rock-salt GaN (Fm-3m), at 10 GPa by SCAN → volume 9.1 Å³/atom [experiment: GaN (P63mc) at ambient pressure: volume 11.52 Å³/atom (diffraction)]
monoclinic Ti4W3IrSi8 (Pm), at 12 GPa by DFT (PBEsol) → volume 13.3 Å³/atom
tetragonal AlPS4 (aluminium thiophosphate) (P-42c) by r2SCAN+D3(BJ) → volume 23.9 Å³/atom [experiment: AlPS4 (P222): volume 23.99 Å³/atom (diffraction)]
monoclinic InGa (C2/m) by DFT (PBE) → volume 23.6 Å³/atom
orthorhombic ZrTi3O8 (C222) by PET-OMat-S (machine-learned potential) → volume 12.4 Å³/atom
hexagonal Zn2InAlO5 (P63/mmc) by r2SCAN meta-GGA → volume 11.3 Å³/atom
rock salt indium(III) nitride (Fm-3m) by SCAN → volume 12.6 Å³/atom [experiment: InN (P63mc): volume 15.39 Å³/atom (diffraction)]
CuAlTe2 (R-3m) by PET-OMAD-S (machine-learned potential) → volume 21.7 Å³/atom